Simulation summary

La2Ag3Al4Ge (No. 115)
functional: DFT-LDA
density of states within about 0.2 eV of the Fermi level: 0.425 states/eV per atom

Cs2SnCl5Br (I4mm), on the lattice of Cs2GeCl5Br
functional: hybrid DFT (HSE06)
mean electron effective mass: 0.55 m_e

RhNiAgIn3 (No. 38), biaxially strained by +1% in the (001) plane
functional: DFT (PBEsol)
remark: doubtful
energy relative to the unstrained cell: 1.932 meV/atom

Al2CuAgO4 (No. 187)
functional: mBJ
remark: doubtful
hole mass (harmonic mean over directions): 6.830 m_e

V4Pd4AgAu3 (No. 5), biaxially strained by -1% in the (001) plane
functional: DFT (PBEsol)
calculated band gap: 0.00 eV

TeO2 (tellurium dioxide) (No. 5)
functional: rev-vdW-DF2
volume: 15.1 Å³/atom
expt.: TeO2 (P41212): volume 14.66 Å³/atom (diffraction)

SrCaMg2Zn2Ge4 (No. 21), under uniaxial strain of -2% in the [001] direction
functional: DFT (PBEsol)
volume: 20.6 Å³/atom

ZnPb4Se4Te (No. 107)
functional: DFT (r2SCAN)
density: 7.586 g/cm³
mean distance to the nearest neighbour: 2.762 Å
lattice constant a: 4.408 Å
lattice constant c: 30.14 Å
mean distance from the Zn site to its 6 nearest neighbours: 2.933 Å